Simulation summary

[r²SCAN+rVV10] AgIrF6 (R-3): magnetic moment = 0.25 μB per atom
[r2SCAN meta-GGA] orthorhombic Ru2MnCeSi2 (Cmmm, no. 65): magnetic moment = 0.42 μB per atom
[r2SCAN meta-GGA] CuTiF7 (Imma): mean atomic volume = 13.5 Å³ per atom
[r2SCAN meta-GGA] Ba2Mn3As4 (P21/m): ρ = 5.54 g cm⁻³, energy above the convex hull of competing phases = 2 meV per atom, E_coh per atom = 3.79 eV per atom, Fermi-level density of states = 0.00 per eV per atom
[r²SCAN+D4] orthorhombic C2N2S (Fmm2, no. 42): mean atomic volume = 20.0 Å³ per atom [experiment: C2N2S (Pbca): volume 18.88 Å³/atom (diffraction)]
[HSE06 hybrid DFT] cubic Na2GeCl6 (Fm-3m, no. 225): theoretical energy gap = 3.01 eV
[r2SCAN meta-GGA] orthorhombic Fe3K2Se4 (Ibam, no. 72): mean atomic volume = 24.5 Å³ per atom
[DFT (PBE)] tetragonal BeB2C2 (P-4m2, no. 115): magnetic moment = 0.00 μB per atom
[HSEsol] orthorhombic Rb2CsI3 (Immm, no. 71): theoretical energy gap = 4.79 eV
[r²SCAN+U] orthorhombic CoCs2O3 (Cmcm, no. 63): largest atomic magnetic moment = 2.85 μ_B, magnetization = 0.00 T, energy by which FM order is favored over the best competing order = -295.7 meV per magnetic atom
[r²SCAN+rVV10] monoclinic NbTeIBr2 (P2/c, no. 13): mean atomic volume = 32.1 Å³ per atom
[r2SCAN meta-GGA] tetragonal Co4Mn2NbSi (P4/mmm, no. 123): mean atomic volume = 12.1 Å³ per atom
[r²SCAN+rVV10] tetragonal TcTa2Ti (P4mm, no. 99): formation energy from the elements = -0.27 eV per atom
[r2SCAN meta-GGA] RbB5C (P4mm), no spin: formation energy from the elements = -0.11 eV per atom
[DFT (PBE)] tetragonal Zn2IrTh6 (I4/m, no. 87): formation energy from the elements = -0.30 eV per atom
[r²SCAN+rVV10] monoclinic LaMn2O6H (Cm, no. 8): formation energy from the elements = -2.39 eV per atom
[r²SCAN+U] cubic CeCs3F6 (Fm-3m, no. 225): formation energy from the elements = -3.48 eV per atom
[r2SCAN meta-GGA] Na2Au2Sn (Fdd2): magnetic moment = 0.00 μB per atom
[optB86b-vdW] rhombohedral SnPbF6 (R-3, no. 148): magnetic moment = 0.00 μB per atom
[r²SCAN+rVV10] NaPbNbTcO6 (P1): mean atomic volume = 12.2 Å³ per atom
[r²SCAN+rVV10] orthorhombic HfBaSe3 (Cmcm, no. 63): weight loss as selenium in the first decomposition step = 10.7 %
[DFT (PBE)] orthorhombic BaTe2O7 (Imma, no. 74): ρ = 5.52 g cm⁻³, energy above the convex hull of competing phases = 65 meV per atom, E_coh per atom = 4.16 eV per atom
[r²SCAN+rVV10] orthorhombic K2Na2O3 (Immm, no. 71): mean atomic volume = 17.4 Å³ per atom
[r2SCAN meta-GGA] orthorhombic PbSmRb (Pnma, no. 62) (remark: 4f levels left out): theoretical energy gap = 0.94 eV